Computed values

* euclase (BeAlSiO$_{4}$(OH)): SCAN lattice constant a 4.622 Å, lattice constant b 14.293 Å, lattice constant c 4.770 Å, cell angle β 100.26 degrees [observed: c = 4.633 Å (euclase, monoclinic, single crystal, 300 K, P21/a setting, single-crystal XRD, on the paper's own axes)]
* InNbO4 in P2/c: vdW-DF-cx lattice constant a 4.856 Å, lattice constant b 5.805 Å, lattice constant c 5.153 Å, cell angle β 91.02 degrees [observed: a = 4.836, b = 5.771, c = 5.144 Å (powder X-ray diffraction, on the paper's own axes)]
* AlB2-type lutetium diboride: LAK lattice constant a 3.249 Å, lattice constant c 3.726 Å [observed: a = 3.246, c = 3.704 Å (hexagonal)]
* K$_{2}$O$_{2}$ (dipotassium peroxide) in Cmce: B3LYP lattice constant a 6.788 Å, lattice constant b 7.060 Å, lattice constant c 6.550 Å [observed: a = 6.736, b = 7.001, c = 6.479 Å (diffraction, on the paper's own axes)]
* C15 ZrCr$_{2}$ in Fd-3m: vdW-DF-cx lattice constant a 7.060 Å [observed: a = 7.19 Å (C15, baked, X-ray diffraction)]
* gamma-Ni$_{31}$Si$_{12}$: r2SCAN+D4 lattice constant a 6.576 Å, lattice constant c 12.112 Å [observed: a = 6.667, c = 12.277 Å (γ, Ni31Si12 type)]
* ThSi2-type uranium disilicide: r2SCAN+D4 lattice constant a 3.931 Å, lattice constant c 14.357 Å [observed: a = 3.98 Å (X-ray diffraction)]
* Hg3AsS4Cl in P63mc: revTPSS lattice constant a 7.495 Å, lattice constant c 9.239 Å [observed: a = 7.451, c = 9.003 Å (hexagonal)]
* matlockite-type BaClF in P4/nmm: MS2 lattice constant a 4.401 Å, lattice constant c 7.217 Å [observed: a = 4.38, c = 7.23 Å (E01 type, X-ray diffraction)]
* Sr(NO$_{3}$)$_{2}$ (strontium dinitrate) in Pa-3: rVV10 lattice constant a 7.780 Å [observed: a = 7.822 Å (173 K, diffraction)]
* layered monoclinic germanium disulphide: BEEF-vdW lattice constant a 6.899 Å, lattice constant b 16.546 Å, lattice constant c 12.258 Å, cell angle β 91.22 degrees [observed: a = 6.695, b = 16.037, c = 11.423 Å (monoclinic layered, single crystal, 300 K, single-crystal X-ray diffraction, on the paper's own axes)]
* Cs$_{2}$TeI$_{6}$ (cesium hexaiodotellurate(IV)) in Fm-3m: revPBE lattice constant a 12.685 Å [observed: a = 11.709 Å (300 K, time-of-flight neutron powder diffraction)]
* brannerite-type magnesium metavanadate: revTPSS lattice constant a 9.288 Å, lattice constant b 3.496 Å, lattice constant c 6.698 Å, cell angle β 113.46 degrees [observed: a = 9.28, b = 3.501, c = 6.731 Å (powder, X-ray diffraction, on the paper's own axes)]
* CsBi$_{3}$Se$_{5}$ in Pnma: hybrid DFT (HSE06) lattice constant a 23.117 Å, lattice constant b 4.176 Å, lattice constant c 12.449 Å [observed: a = 22.74, b = 4.171, c = 12.472 Å (293 K, diffraction, on the paper's own axes)]
* NaBaP$_{3}$O$_{9}$ in P2$_{1}$2$_{1}$2$_{1}$: SCAN lattice constant a 5.745 Å, lattice constant b 11.047 Å, lattice constant c 12.281 Å [observed: a = 5.785, b = 11.055, c = 12.278 Å (diffraction, on the paper's own axes)]
* CsTmCdTe3 in Cmcm: DFT-PBEsol lattice constant a 4.413 Å, lattice constant b 16.792 Å, lattice constant c 11.545 Å [observed: a = 4.457, b = 16.824, c = 11.696 Å (293 K, diffraction, on the paper's own axes)]